DFT results

Within OFR2, Au2MgLi (space group Cmmm) is found to have an atomic volume of 15.7 A^3/atom.
In2Sc4C (space group I4/mmm) was studied in AM05 (remark: doubtful: it includes the strain energy of another functional's geometry), where its E_f equals -0.46 eV/atom.
InPd2F8 (space group C2/m) (-0.5% [010] uniaxial strain) was studied in GGA-PBEsol, where its D(E) averaged from about 0.4 eV below to about 0.4 eV above E_F equals 0.251 states/eV per atom, its energy difference ΔE with respect to the unstrained lattice equals 0.330 meV atom⁻¹ and its σ_uniaxial (tensile > 0) equals -0.473 GPa.
PbSb2O6-type CaSb2O6 (space group P-31m) (-3% biaxial strain in the (0001) plane) was studied in GGA-PBEsol, where its CBM effective mass equals 0.41 m_0.
Within rVV10, ZrP2O6F2 (space group P-3m1) (biaxially strained by +2% in the (0001) plane) is found to have a lowest ω_opt(Γ) (< 0 if imaginary) of 54.06 1/cm.
ZnCdMg2Te4 (space group Pmm2) was studied in r²SCAN, where its unit-cell edge length a equals 4.515 angstrom, its cell length b equals 9.067 angstrom, its lattice parameter c equals 6.404 angstrom, its density ρ equals 4.667 g/cm3, its mean NN distance equals 2.732 angstrom and its minimum first-shell coordination distance d_min of Te equals 2.662 angstrom.
Zn2Pd2Sc (space group P-3m1) was studied in revTPSS, where its atomic volume equals 16.9 A^3/atom.
Within GGA-PBEsol, Ba4ClF7 (space group Pm) is found to have a Θ_D (elastic) of 171.0 K.
Within TM, chromium(IV) oxide (space group Pa-3) is found to have a D(E) averaged from about 0.4 eV below to about 0.4 eV above E_F of 0.254 states/eV per atom, a DOS spin polarization near E_F of 99.94 % and a largest single-site spin moment (m_max) of 2.313 μB.
Within HSEsol, Au6PdCd (space group I4/mmm) is found to have an atomic volume of 16.8 A^3/atom.
Within HISS, MnOs2Al3 (space group Cmmm) is found to have a D(E) averaged from about 0.4 eV below to about 0.4 eV above E_F of 0.194 states/eV per atom and a largest single-site spin moment (m_max) of 4.080 μB.
V2MgS6 (space group C2/m) (biaxially strained by +3% in the (001) plane) was studied in GGA-PBEsol (remark: doubtful), where its total (electronic + ionic) dielectric constant equals 21.1.
TlPd5 (space group Cmmm) was studied in BLYP, where its D(E) averaged from about 0.2 eV below to about 0.2 eV above E_F equals 1.109 states/eV per atom.
AlGa2YN4 (space group Pmm2) (lattice parameters set to ScGa2AlN4 values) was studied in DD-PBE0, where its theoretical min. direct gap equals 3.888 eV.
Within r²SCAN+rVV10, AlNi2Si (space group Fm-3m) is found to have a theoretical VBM–CBM gap of 0.00 eV.
Within HSE, MgRbSb (space group P4/nmm) is found to have a theoretical VBM–CBM gap of 1.64 eV.
Cd2Be2STe3 (space group Pmm2) was studied in GGA-PBEsol, where its reciprocal of the direction-averaged inverse hole effective mass equals 0.264 m_0, its isotropic shear modulus μ (Hill approximation) equals 22.13 GPa, its E_VRH equals 58.49 GPa, its ν (Hill average) equals 0.322 and its speed of sound (longitudinal, polycrystalline) equals 3.949 km s⁻¹.
When N2 (Pa-3) is measured, the optical gap is 8.5 eV (film, 6 K, VUV absorption). Within HSE06+D3(BJ), elemental nitrogen (space group C2/c) (-1% [001] uniaxial strain) is found to have a theoretical min. direct gap of 9.697 eV.
Within r²SCAN+rVV10, Sn3O4 (space group P21/c) (+1% uniaxial strain along [001]) is found to have an atomic volume of 16.2 A^3/atom.
PdBaPO6 (space group P312) was studied in GGA-PBEsol, where its c33 equals 151.1 GPa, its c44 equals 37.56 GPa, its ν (Hill average) equals 0.322, its speed of sound (longitudinal, polycrystalline) equals 5.881 km s⁻¹, its transverse elastic wave velocity in the polycrystal equals 3.014 km s⁻¹ and its Θ_D (elastic) equals 423.7 K.
AgCuIn2Bi2 (space group F222) was studied in r²SCAN, where its E_f equals 0.13 eV/atom.
Within HSE, InLuY2Mg2 (space group P-3m1) (remark: without LO-TO splitting) is found to have a highest-frequency Γ mode without LO–TO splitting of 240 1/cm.
Within GAM, YBiF6 (space group Fm-3m) (remark: doubtful: it includes the strain energy of another functional's geometry) is found to have an E_f of -3.33 eV/atom.
In the lab, AgInSe2 (I-42d) shows a volume of 27.00 Å³/atom (diffraction). tetragonal AISe was studied in PET-MAD-S 1.6 (machine-learned potential), where its atomic volume equals 28.0 A^3/atom.
CuAu-ordered GaAlN2 (space group P-4m2) (+3.38% shear strain between [100] and [001]) was studied in GGA-PBEsol (remark: without LO-TO splitting), where its highest-frequency Γ mode without LO–TO splitting equals 693 1/cm.
Na2InGaSe4 (space group I-4) was studied in PET-OMAD-S (machine-learned potential), where its incompressibility equals 26 GPa.
Within SOGGA11, AlGaNP (space group P3m1) (uniaxial [11-20] strain of -2.25%, laterally clamped) is found to have a lowest ω_opt(Γ) (< 0 if imaginary) of 56.83 1/cm.
Ga2BP3 (space group P3m1) (-2.4% [0001] uniaxial strain) was studied in HSE, where its theoretical VBM–CBM gap equals 1.61 eV.
Within GGA-PBEsol, InGa3NAs3 (space group Amm2) is found to have an E_f of -0.03 eV/atom.
Within DFT-LDA, boron nitride (space group P-6m2) (remark: doubtful: it includes the strain energy of another functional's geometry) is found to have a relative total energy (P63/mmc phase taken as zero) of -0.62 meV atom⁻¹.
Within DFT-LDA, H4SnAs2F2 (space group C2/m) is found to have a lowest ω_opt(Γ) (< 0 if imaginary) of 49.66 1/cm.
Within PET-MAD-S 1.6 (machine-learned potential), AlGaSc3N5 (space group I4mm) is found to have an E_f of -1.57 eV/atom.